First-principles data

Ba2TiSnO6 in P4/mmm was studied in r2SCAN, where its volume equals 13 Å³ per atom. Within PBEsol, CdCoO2 in P-4m2 (remark: not the ground state) is found to have a volume of 13 Å³ per atom. Cs3Rb in Fm-3m ((111) biaxial strain, ε = -1%) was studied in CHGNet 0.3.0 (machine-learned potential), where its volume equals 104 Å³ per atom. Within PBEsol, Mg3Pd3As4 in P-43m (ε_[111] = +1.6%, uniaxial) is found to have a volume of 21 Å³ per atom. Measurements on unstrained LiMnPO4 (Pnma) find a volume of 10.81 Å³/atom (diffraction). Within PET-OMat-S (machine-learned potential), LiMnPO4 in Pnma ((001) biaxial strain, ε = -1.2%) is found to have a volume of 11 Å³ per atom. Within MACE-MPA-0 (machine-learned potential), La3LiAu2O6 in C2/m is found to have a volume of 19 Å³ per atom. Within WC, ZrMoGeSi3 in Amm2 is found to have a volume of 15 Å³ per atom. CaCuH3 in Pm-3m was studied in PBEsol, where its volume equals 9 Å³ per atom.